Computed values

Within DFT (PBEsol), ScAgO (#129) (in the unit cell of LuAgO) is found to have an average nearest-neighbor distance of 2.319 Å and a Sc-site bond length averaged over the 4 nearest neighbours of 2.094 Å. Within M06-HF, Ba2AuP (#225) is found to have a calculated bandgap energy of 4.5 eV. In experiments on unstrained BaSi2 (Pnma), the volume is 29.03 Å³/atom (diffraction). Within DFT (r2SCAN), orthorhombic BaSi2 (ε_[001] = +0.5%, uniaxial) is found to have a mean atomic volume of 30 Å^3/atom. CdZn4S3Te2 (#160) (at 1 GPa) was studied in HSE12s, where its lowest q = 0 optical phonon frequency ν_opt (minus sign if imaginary) equals 29.19 cm-1. Within DFT-LDA, InCuSb (F-43m) is found to have a lowest q = 0 optical phonon frequency ν_opt (minus sign if imaginary) of 110.7 cm-1. Within hybrid DFT (HSE06), SrMgZnSi2 (#119) is found to have a calculated bandgap energy of 0.0 eV. Pb3Sn3S4Se2 (#156) ([0001] axis strained by +2%, remaining dimensions unchanged) was studied in DFT (PBEsol), where its lowest q = 0 optical phonon frequency ν_opt (minus sign if imaginary) equals 26.85 cm-1. Nb2Zn (#129) was studied in DFT (r2SCAN), where its near-Fermi-level density of states (DOS, window half-width ≈ 0.2 eV) equals 0.871 states/eV per atom. Within HSE03, PtGe2 (#225) is found to have a bulk elastic modulus of 129 GPa. BeCd2O3 (Imm2) was studied in hybrid DFT (HSE06), where its mean atomic volume equals 12 Å^3/atom. FrRbSeS3 (#8) was studied in hybrid DFT (HSE06), where its near-Fermi-level density of states (DOS, window half-width ≈ 0.4 eV) equals 0.295 states/eV per atom. Within hybrid DFT (HSE06), BaPdZn2 (#160) is found to have a mean atomic volume of 25 Å^3/atom. AlS (#194) (at 1.5 GPa) was studied in DFT-LDA, where its lowest q = 0 optical phonon frequency ν_opt (minus sign if imaginary) equals 41.17 cm-1. BaRa3F8 (#221) was studied in r²SCAN+SOC, where its mean atomic volume equals 21 Å^3/atom. Within LDA+SOC, ZrAgZn (#187) is found to have an average electron speed at the Fermi level of 4.027 10⁵ m/s. BaCaZnTe3 (#63) (applied [001]–[100] shear of +4.5%) was studied in DD-PBE0, where its calculated bandgap energy equals 2.2 eV.